Compound, Symmetry, Case, Theory, Remark, Result, measured
Gd3SbO3, C2/m, at 20 GPa, HSE06 hybrid DFT, not the ground state, computed bandgap energy 1.0 eV, -
Ba6Mg15Mn8, Fm-3m, -, GGA-PBE, -, formation energy 0.2 eV atom⁻¹, -
ordered In0.75Al0.25Sb0.75P0.25, P3m1, -, PET-OMAD-S (machine-learned potential), -, softest optical mode frequency at q = 0 (negative if unstable) 28.94 cm⁻¹, -
Rb2SI4, I4/mmm, on the lattice of Rb2SBr4, TASK, -, electron effective mass m* 0.44 m_e, -
V3In, Cmcm, -, GGA-PBEsol, without LO-TO splitting, ω_max(Γ) 301 cm⁻¹, -
Sr3Mg2Li2As4, P-3m1, -, HSE06 hybrid DFT, -, computed minimum direct band gap 2.021 eV; directional harmonic mean hole mass ⟨1/mh*⟩⁻¹ 0.322 m_e, -
PtFe6Ni7, P4/mmm, -, r2SCAN meta-GGA, doubtful: it includes the strain energy of another functional's geometry, formation energy -0.1 eV atom⁻¹, -
AlMo8, I4/mmm, -, GGA-PBEsol, -, softest optical mode frequency at q = 0 (negative if unstable) 132.8 cm⁻¹, -
ordered SrZr0.5Ti0.5N2, P4mm, -, PET-MAD-S 1.6 (machine-learned potential), -, incompressibility 116 GPa, -
SrSiO3, Pm-3m, -, WC, -, electron effective mass m* 0.33 m_e, -
BaCuN, C2/c, -, r2SCAN meta-GGA, doubtful, formation energy -0.5 eV atom⁻¹, -
Sn6CuTe2, P-62m, -, GGA-PBEsol, -, density of electronic states g(E) within roughly 0.2 eV on either side of the Fermi level 0.483 states/eV per atom, -
Hf3AlP, Cmcm, -, GGA-PBEsol, -, computed bandgap energy 0.0 eV, -
Sb2S2Se, R3m, -, DFT-LDA, -, computed minimum direct band gap 0.390 eV, "Sb2S2Se (alloy, Pnma): band gap 1.42 eV (film, optical transmission)"
Ruddlesden-Popper Ba2SnO4, I4/mmm, -, HSE06 hybrid DFT, -, computed minimum direct band gap 4.808 eV; G_VRH 56.67 GPa; polycrystalline Young's modulus (Hill) 144.9 GPa; elastic stiffness coefficient c11 196.8 GPa; elastic stiffness coefficient c12 55.08 GPa; elastic stiffness coefficient c13 71.61 GPa, -
Ir2NiCu2Al5, Cm, on the lattice of Co2NiCu2Al5, GGA-PBEsol, -, density of electronic states g(E) within roughly 0.2 eV on either side of the Fermi level 0.352 states/eV per atom, -
MnAl6, Cmcm, -1.6% uniaxial strain along [010], r2SCAN+rVV10, -, computed bandgap energy 0.0 eV, "unstrained MnAl6 (Cmcm): band gap 0 eV (metallic, no gap)"
YGaO3, Imma, -, r2SCAN meta-GGA, doubtful, directional harmonic mean hole mass ⟨1/mh*⟩⁻¹ 1.029 m_e, -
ordered LiLuPdSn0.5Si0.5, R3m, on the lattice of Li2Lu2Pd2SiGe, r2SCAN meta-GGA, -, average nearest-neighbor distance 2.683 Å; average nearest-neighbor distance at the 8-coordinate Sn site 2.787 Å, -
SrYAgSe3, Cmcm, -, r2SCAN meta-GGA, -, directional harmonic mean hole mass ⟨1/mh*⟩⁻¹ 0.479 m_e, -
LuMnRuGe2, I-4m2, -, MACE-MPA-0 (machine-learned potential), -, G_VRH 42.87 GPa; polycrystalline Young's modulus (Hill) 116.2 GPa; elastic stiffness coefficient c11 160.0 GPa; elastic stiffness coefficient c12 120.3 GPa; elastic stiffness coefficient c13 112.0 GPa; elastic stiffness coefficient c33 207.9 GPa, -
Sn2HfF8, C2/m, -, SCAN+rVV10, doubtful: it relaxed to a cell whose proportions differ from the given one's by over 8%, computed minimum direct band gap 4.468 eV, -
Mo2WAl3O12, C2/m, -, DFT-LDA, -, computed bandgap energy 0.0 eV, -
SiS2, C2/m, -, DFT-LDA, -, formation energy -0.6 eV atom⁻¹, "SiS2 (Ibam): formation enthalpy -250 kJ/mol (298 K, thermochemical tables)"
C6H3F3, C2/c, at 1.5 GPa, r2SCAN+D3(BJ), -, electron effective mass m* 2.70 m_e, -
BeTl2GeTe4, I-42m, I-42m order with 33% unlike pairs, GGA-PBEsol, -, mean atomic volume 28 Å³/atom, -
Ta8Nb3, C2/m, at 4.5 GPa, r2SCAN meta-GGA, -, density of electronic states g(E) within roughly 0.4 eV on either side of the Fermi level 1.265 states/eV per atom, -
ZrAuSn, Pnma, -, WC, doubtful: it includes the strain energy of another functional's geometry, formation energy -0.5 eV atom⁻¹, -
ordered Li2Si0.5Ge0.5S3, P1, -, GW (G0W0@r2SCAN), -, computed bandgap energy 4.7 eV, -
FePd3Ag, Cmcm, -, GGA-PBEsol, -, lattice parameter a 3.943 Å; cell parameter along the b axis 18.74 Å; cell length c 3.920 Å; ρ 11.07 g cm⁻³; average nearest-neighbor distance 2.691 Å, -
Nb2O5, P-1, at 12 GPa, G0W0+BSE, -, n(589 nm) with excitonic effects 2.584, "Nb2O5 (B, C2/c) at ambient pressure: refractive index 2.64 (at 632.8 nm)"
Ru4Al5Ge, Cmmm, -, PET-OMAD-S (machine-learned potential), -, formation energy -0.6 eV atom⁻¹, -